{"formula": "BaCoC2O6", "sg": "R-3m", "case": "moments aligned ferromagnetically", "xc": "optB86b-vdW", "electronic density of states near the Fermi level (within about 0.4 eV) [states/eV per atom]": 0.325, "DOS spin polarization near E_F [%]": -99.81, "maximum site-projected spin moment [μ_B]": 2.585}
{"formula": "TiZrCN", "sg": "R3m", "xc": "MS-PBEl", "cell volume per atom [Å^3/atom]": 11}
{"formula": "Pd2Cu13", "sg": "P-1", "xc": "PET-OMat-S (machine-learned potential)", "softest optical mode frequency at q = 0 (negative if unstable) [cm^-1]": 97.11}
{"formula": "Ti4RuZn", "sg": "P4/mmm", "xc": "r2SCAN meta-GGA", "electronic density of states near the Fermi level (within about 0.2 eV) [states/eV per atom]": 0.637}
{"formula": "YHfCoGe2", "sg": "I-4m2", "xc": "DFT (PBEsol)", "cell volume per atom [Å^3/atom]": 18}
{"formula": "Sn4TiSSe9", "sg": "P3m1", "xc": "rVV10", "cell volume per atom [Å^3/atom]": 26}
{"formula": "AuSn", "sg": "Pm-3m", "xc": "r2SCAN meta-GGA", "remark": "doubtful", "average v_F [10⁵ m/s]": 13.20}
{"formula": "YZn2Al", "sg": "P63/mmc", "xc": "r2SCAN meta-GGA", "electronic density of states near the Fermi level (within about 0.2 eV) [states/eV per atom]": 0.205, "modulus of rigidity (Hill average) [GPa]": 46.22, "Young's modulus E in the Hill approximation [GPa]": 115.7, "elastic constant C11 [GPa]": 150.5, "elastic constant C12 [GPa]": 60.22, "elastic constant C13 [GPa]": 54.12}
{"formula": "RbNa2Au3BiAs", "sg": "R3m", "xc": "SevenNet-0 (machine-learned potential)", "remark": "doubtful: it relaxed to a cell whose proportions differ from the given one's by over 8%", "modulus of rigidity (Hill average) [GPa]": 6.52, "Young's modulus E in the Hill approximation [GPa]": 17.31, "elastic constant C11 [GPa]": 36.22, "elastic constant C12 [GPa]": 21.18, "elastic constant C13 [GPa]": 13.16, "elastic constant C33 [GPa]": 13.33}
{"formula": "CrCu2", "sg": "I4/mmm", "xc": "BLYP", "magnetic moment [μB per atom]": 0.0}
{"formula": "Rh4Sb4SeS3", "sg": "R3", "case": "ε_biax = +3% in the (0001) plane, all other strains zero", "xc": "SCAN+rVV10", "computed direct band gap [eV]": 1.292}
{"formula": "HfV3SiC2", "sg": "Cmcm", "xc": "r2SCAN meta-GGA", "cell volume per atom [Å^3/atom]": 12}
{"formula": "MoCo", "sg": "Pm-3m", "xc": "EAM (force field)", "remark": "not the ground state", "bulk modulus K [GPa]": 186}
{"formula": "Al5N2PAs2", "sg": "R3m", "case": "R3m-ordered, unlike-pair fraction 10%", "xc": "HSE06 hybrid DFT", "computed band gap E_g [eV]": 0.0}
{"formula": "In6MoO12", "sg": "R-3", "xc": "HSE06 hybrid DFT", "computed band gap E_g [eV]": 3.7}
{"formula": "V2Bi5O12", "sg": "C2/m", "case": "spins ferromagnetic", "xc": "r2SCAN meta-GGA", "cell volume per atom [Å^3/atom]": 14}
{"formula": "In2Cu2Hf2Se5S", "sg": "Pm", "xc": "r2SCAN meta-GGA", "distance from copper to the closest atom in its first coordination shell [Å]": 2.290, "maximum distance from Cu to its first-shell neighbors [Å]": 2.670}
{"formula": "MoPd2Cu", "sg": "I4/mmm", "xc": "DFT (PBEsol)", "cell volume per atom [Å^3/atom]": 14}
{"formula": "C6BrCl2N3O6", "sg": "C2", "case": "at 1.5 gigapascals", "xc": "CAM-B3LYP", "computed direct band gap [eV]": 6.951}
{"formula": "scheelite-type CaMoO4", "sg": "I41/a", "case": "+1% biaxial strain in the (001) plane", "xc": "SevenNet-0 (machine-learned potential)", "cell volume per atom [Å^3/atom]": 14, "experiment": "unstrained CaMoO4 (I41/a): volume 12.98 Å³/atom (diffraction)"}
{"formula": "SrEu2Al6Ge6", "sg": "P-31m", "xc": "PET-OMat-S (machine-learned potential)", "softest optical mode frequency at q = 0 (negative if unstable) [cm^-1]": 66.48}
{"formula": "LiTi3O6", "sg": "Cm", "xc": "r2SCAN meta-GGA", "length of lattice vector a [Å]": 14.11, "length of lattice vector b [Å]": 2.947, "c-axis lattice parameter [Å]": 4.951, "density [g/cc]": 3.979, "average distance from each atom to its closest neighbor [Å]": 1.921, "conventional-cell β [°]": 92.27}
{"formula": "MgSnPAs", "sg": "I212121", "xc": "PET-OMat-S (machine-learned potential)", "E_f [eV per atom]": -0.3}
{"formula": "Hf5Ni3", "sg": "P4/mmm", "xc": "PET-OMat-S (machine-learned potential)", "softest optical mode frequency at q = 0 (negative if unstable) [cm^-1]": 40.71}
{"formula": "TlMnF6", "sg": "R-3", "xc": "SevenNet-0 (machine-learned potential)", "softest optical mode frequency at q = 0 (negative if unstable) [cm^-1]": -321.1}
{"formula": "Cd2HgZnSeTe3", "sg": "Pmm2", "xc": "DFT (PBEsol)", "modulus of rigidity (Hill average) [GPa]": 16.18, "Young's modulus E in the Hill approximation [GPa]": 43.45, "ν_VRH": 0.343, "polycrystalline longitudinal sound velocity [km s⁻¹]": 3.266, "polycrystalline transverse sound velocity [km s⁻¹]": 1.598}
{"formula": "ZrPt4S7Se3", "sg": "P3m1", "case": "ε_biax = +1.6% in the (0001) plane", "xc": "r²SCAN+rVV10", "cell volume per atom [Å^3/atom]": 20}
{"formula": "Sc3Mn2Ag", "sg": "P4/mmm", "xc": "r2SCAN meta-GGA", "remark": "doubtful: it relaxed to a cell whose proportions differ from the given one's by over 8%", "bulk modulus K [GPa]": 68}
{"formula": "Sn4CdTe5", "sg": "I4", "xc": "PET-OMAD-S (machine-learned potential)", "remark": "without LO-TO splitting", "ω_max(Γ) [cm^-1]": 111}
{"formula": "Pd9Ni2S", "sg": "P4/mmm", "xc": "HSE06 hybrid DFT", "maximum site-projected spin moment [μ_B]": 1.434}
{"formula": "strontium zirconate (SrZrO3)", "sg": "Pnma", "xc": "DFT (PBEsol)", "cell volume per atom [Å^3/atom]": 14, "experiment": "volume 13.79 Å³/atom (diffraction)"}
{"formula": "aluminum vanadate (AlVO4)", "sg": "Cmcm", "xc": "HSE06 hybrid DFT", "computed direct band gap [eV]": 4.705}